DFT results

formula  symmetry  system  method  remark  result  observed
LiAg(101̄0) slab  P6₃/mmc, no. 194  12.7 Å slab  PET-MAD-S 1.6 (machine-learned potential)  -  surface formation energy 0.7 J/m²  -
ZnBi  Pbca, no. 61  -  LDA  -  a 6.316 Å; cell parameter along the b axis 7.833 Å; cell parameter along the c axis 8.195 Å; mass per unit volume 8.988 g/cm³; nearest-neighbor distance averaged over all atoms 2.637 Å; closest atom–atom distance 2.578 Å  -
Au₃Li  Pm3̄m, no. 221  -  r2SCAN+D3(BJ)  doubtful  density of electronic states g(E) within roughly 0.2 eV on either side of the Fermi level 0.243 states/eV per atom  -
PdNiGe2  Pmn21  (100) surface, 3.5 Å film  PBE  -  density of electronic states g(E) within roughly 0.2 eV on either side of the Fermi level 0.575 states/eV per atom  -
SnSi₅C₆  P31m, no. 157  -  GLLB-SC  -  electron band mass 0.41 m0  -
PtCuAl₄  I422, no. 97  silicon on the aluminum site, 1-in-16 replacement  PBEsol  -  a 6.071 Å; cell parameter along the c axis 4.959 Å; avg. dopant–NN distance (15 neighbors) 2.963 Å; relative variation of the volume per atom -0.529 %  -
MgHgZnS3  P3m1  (11-20) surface, 6.0 Å film  HSE06@PBE  -  electron affinity χ 3.6 eV  -
W₂MoSi₆(001) slab  C222, no. 21  13.2 Å slab  LDA  -  work function φ 4.5 eV  -
ordered PdSn₀.₅Ge₀.₅  Pmn2₁, no. 31  -  PBEsol  -  density of electronic states g(E) within roughly 0.2 eV on either side of the Fermi level 0.225 states/eV per atom  -
δ′-niobium nitride  P6₃/mmc, no. 194  phosphorus on the nitrogen site, dopant: P, 25%  PBE  -  density of electronic states g(E) within roughly 0.4 eV on either side of the Fermi level 0.399 states/eV per atom  -
SrHfTe6  Amm2  sheet, 2 layers  r2SCAN+D3(BJ)-ATM  -  density of electronic states g(E) within roughly 0.2 eV on either side of the Fermi level 0.333 states/eV per atom  -
InScAl₂O₆(001) slab  P2₁/c, no. 14  10.3 Å slab  PBEsol  doubtful: it includes the strain energy of another functional's geometry  surface formation energy 1.1 J/m²  -
PbFCl-type zirconium oxysulfide(100) slab  -  3.6 Å slab  SevenNet-0+D3(BJ) (machine-learned potential)  -  surface formation energy 0.7 J/m²  -
SnGe₃Si₈  P3m1, no. 156  phosphorus on the silicon site (site 5 of 8), 1-in-24 replacement  PET-MAD-S 1.6 (machine-learned potential)  -  substitution energy E_sub 0.2 eV  -
FeCo₂Pd  P4mm, no. 99  -  PET-OMat-S (machine-learned potential)  -  lowest zone-centre optic mode frequency (negative when imaginary) 108.0 cm-1  -
GeSi3  R3m  (11-20) surface, 5.9 Å film, hydrogen-capped  PBE  -  electron affinity χ 3.3 eV  -
CoFe(100) slab  C2/m, no. 12  4.2 Å slab  PBE  -  surface formation energy 2.6 J/m²  -
zinc-blende boron phosphide  F4̄3m, no. 216  -  LDA  -  mean atomic volume 11 Å³ per atom  volume 11.77 Å³/atom (diffraction)
Ti2CoNiSi2  Pmn21  (100) surface, 3.7 Å film  PW91  doubtful: it includes the strain energy of another functional's geometry  surface formation energy 2.4 J/m²  -
Ga₇AsP₃Sb₃  R3, no. 146  -  PBE  -  bulk modulus B 59 GPa  -
ordered GaAs₀.₈Sb₀.₂  Cm, no. 8  -  PET-MAD-S 1.6 (machine-learned potential)  -  G_VRH 38.45 GPa; E_VRH 94.98 GPa; ν_VRH 0.235; Vickers hardness (empirical model) 5.806 GPa; longitudinal acoustic velocity (polycrystalline average) 4.560 km/s; aggregate shear-wave velocity V_S 2.683 km/s  -
AuAsP₂Se₇  C2, no. 5  -  PET-OMat-S+D3(BJ) (machine-learned potential)  -  mean atomic volume 26 Å³ per atom  -
altaite (lead telluride)  -  (001)-oriented surface, 13.1 Å slab  HSE06  -  calculated bandgap 1.6 eV  bulk PbTe (cubic, Fm-3m): band gap 0.29 eV (300 K)
MgCd2Zn3O6  P3m1  Fe substituting for Zn (site 2 of 3), 1 in 9  PBE  doubtful: the moment doesn't fit the electron count, so bands are partly filled on this k-mesh  total spin magnetic moment of the cell 4.677 μ_B; maximum local spin moment 3.785 μ_B  -
IrO2  P42/mnm  neutral O vacancy, 24-atom cell, Ir-rich  SevenNet-0 (machine-learned potential)  -  defect formation enthalpy ΔH_f 2.0 eV  -
PtS  P42/mmc  As substituting for S, under -0.75% of biaxial strain in the (001) plane, 12.5% As  PBEsol  -  a 3.449 Å; cell parameter along the c axis 6.210 Å; avg. dopant–NN distance (4 neighbors) 2.352 Å; relative variation of the volume per atom 1.701 %  -
NbMoN₂  P6̄m2, no. 187  -  r2SCAN  -  a 2.915 Å; cell parameter along the c axis 11.38 Å  -
WGeSi  I4mm, no. 107  -  PET-MAD-S 1.6 (machine-learned potential)  -  G_VRH 152.7 GPa; E_VRH 360.9 GPa; elastic modulus C11 348.6 GPa; elastic modulus C12 106.5 GPa; elastic modulus C13 94.86 GPa; elastic modulus C33 412.5 GPa  -
Bi2InSbS6  Cm  -  PET-OMat-S+D3(BJ) (machine-learned potential)  -  mean atomic volume 24 Å³ per atom  -
MgPbSSe  R3m  (11-20) surface, 6.1 Å film  LDA  -  ionization potential (IP) 4.8 eV  -
HfZrTiN₃  C2, no. 5  -  PBEsol  -  a 5.432 Å; cell parameter along the b axis 9.402 Å; cell parameter along the c axis 3.137 Å  -
YSc₃In₄O₁₂  R3, no. 146  -  SevenNet-0 (machine-learned potential)  -  mean atomic volume 13 Å³ per atom  -